Computed values

With r2SCAN+D3(BJ)-ATM, we obtain for Ti5Al [Cmmm] an atomic volume of 16.6 Å3/atom.
With r2SCAN+rVV10, we obtain for RuSc2PbO6 [R3] an atomic volume of 12.6 Å3/atom.
Calculations on OsFrF6 [R-3m] with GGA-PBEsol yield an atomic volume of 19.7 Å3/atom.
Calculations on AlZnNi [P4_2/mmc] with DFT-LDA yield an atomic volume of 14.2 Å3/atom.
Calculations on Nowotny–Juza ZnLiN (uniaxial strain ε = -0.5% along [111]) with PET-OMat-S+D3(BJ) (machine-learned potential) yield an atomic volume of 9.5 Å3/atom. When unstrained ZnLiN (F-43m) is measured, the volume is 9.67 Å³/atom (diffraction).
With PET-OMat-S (machine-learned potential), we obtain for Al4PAs2Sb [I-42m] (uniaxial strain ε = +2% along [100]) an atomic volume of 24.5 Å3/atom.
Calculations on AuYSrSe3 [Cmcm] with r2SCAN-L yield an atomic volume of 25.5 Å3/atom.
Calculations on Heusler SnFeCo2 [Fm-3m] with r2SCAN+rVV10 yield an atomic volume of 13.1 Å3/atom.